With N12, we obtain for InFeRuTa (#216) a lowest optical phonon at the zone centre (negative if imaginary) of 155.8 cm⁻¹. With r2SCAN meta-GGA, we obtain for LiAs3O8 (#12) (+3% biaxial strain in the (001) plane) a computed band gap of 1.56 eV. With MACE-MPA-0 (machine-learned potential), we obtain for LuSe (#194) a volume of 23.0 Å³/atom. As measured, LuSe (Fm-3m) has a volume of 21.67 Å³/atom (diffraction). With HSE06 hybrid DFT, we obtain for Ga2InSb3N6 (#38) a computed band gap of 0.00 eV. Calculations on CoPt12Re3 (#123) with PET-OMat-S (machine-learned potential) (remark: without LO-TO splitting) yield a highest zone-center phonon frequency of 179 cm-1. With HSE06+D3, we obtain for O2IF (Cc) (remark: doubtful: two programs disagree under rev-vdW-DF2) a lattice constant a of 8.254 Å. With r2SCAN meta-GGA, we obtain for Sn2CaS3 (#164) an onset of strong absorption (10 per μm) of 2.055 eV, a reflectance at 589 nm of 37.87 %, a refractive index at 589 nm of 4.132, an extinction coefficient at 589 nm of 0.517, a refractive index at 193 nm of 1.135 and an extinction coefficient at 193 nm of 1.995. Calculations on C24H12B2N4S4 (P-1) (at 1.5 GPa) with r2SCAN+D3(BJ) yield a lattice constant a of 7.622 Å, a lattice constant b of 8.037 Å, a lattice constant c of 9.302 Å, a density of 1.657 g/cm³, a mean distance to the nearest neighbour of 1.231 Å and a shortest distance from C to its first shell of neighbours of 1.079 Å. In experiments on C24H12B2N4S4 (P-1), a = 7.803, b = 7.855, c = 9.867 Å (173 K, X-ray diffraction, on the paper's own axes). With DFT (PBEsol), we obtain for Na2FeC5N6H4O3 (#58) (-3% biaxial strain in the (001) plane, other dimensions held) a computed band gap of 2.37 eV. Experimentally, unstrained Na2FeC5N6H4O3 (Pnnm) has an optical gap of 2.5 eV (single crystal, along c, 100 K, polarized absorption). With DFT (PBEsol), we obtain for Al3BP4 (#160) a formation energy of -0.33 eV/atom. With DFT (PBEsol), we obtain for ordered Hf0.25Ti0.75Se2 (#12) (+0.75% biaxial strain in the (001) plane) an energy relative to the unstrained cell of 0.621 meV/atom and a mean in-plane stress, positive in tension of 0.759 GPa. With PET-OMAD-S (machine-learned potential), we obtain for ZnAg2GeSe3Te (#40) a formation energy of -0.18 eV/atom. Calculations on NiCoRu4Ta2 (#123) (-3% uniaxial strain along [001]) with CHGNet 0.3.0 (machine-learned potential) (remark: doubtful: it relaxed to a cell whose proportions differ from the given one's by over 8%) yield an energy relative to the unstrained cell of 1.483 meV/atom and a uniaxial stress, positive in tension of -1.013 GPa. With DFT (PBEsol), we obtain for TaAs2 (C2/m) (-3% uniaxial strain along [010]) a volume of 17.4 Å³/atom. Calculations on A-type Y2O3 (#164) (-2% uniaxial strain along [11-20]) with HSE06 hybrid DFT yield a computed band gap of 5.78 eV. Measurements on unstrained Y2O3 (Ia-3) find a band gap of 5.8 eV. Calculations on Cs2SnF6 (Fm-3m) with DFT (PBEsol) yield a static dielectric constant of 7.2.